First-principles data

Crystal	Symmetry	Case	measured	Functional	Remark	Atomic volume [Å³/atom]
GeC	P63/mmc	-	-	GFN1-xTB (tight binding)	doubtful: it relaxed to a cell whose proportions differ from the given one's by over 8%	19
CuBiTe2	R3m, #160	-	-	PET-MAD-S 1.6 (machine-learned potential)	-	33
PbSb2O6	P-31m	+1.6% biaxial strain in the (10-10) plane	unstrained PbSb2O6 (P-31m): volume = 14.54 Å³/atom (diffraction)	DFT (r2SCAN)	-	15
KYTi2O6	Amm2, #38	-	-	SevenNet-l3i5 (machine-learned potential)	-	12
Sc2PbS4	Pnma, #62	-	volume = 21.40 Å³/atom (diffraction)	DFT (PBEsol)	-	21
Ti2TaWRu4	P4/mmm	-	-	DFT (r2SCAN)	-	15
InFeO3	Pm-3m, #221	-	InFeO3 (P63/mmc): volume = 11.67 Å³/atom (296 K, diffraction)	PET-OMat-S (machine-learned potential)	-	12
Na6CdBr8	Fm-3m	-	-	DFT (PBEsol)	-	28